We ran PET-OMat-S (machine-learned potential) on ilmenite sodium bismuthate (#148) and found that its V/N is 15.2 Å^3/atom. Measurements on NaBiO3 (R-3) find a volume of 14.31 Å³/atom (diffraction).

When InAlN₂ (#122) is calculated with PET-MAD-S 1.6 (machine-learned potential), the V/N is 12.7 Å^3/atom.

When TiWAl₄ (#38) (-1% [001] uniaxial strain) is calculated with PBEsol, the V/N is 15.1 Å^3/atom.

We ran PBEsol on RuNb₃O₈ (#148) and found that its V/N is 10.3 Å^3/atom.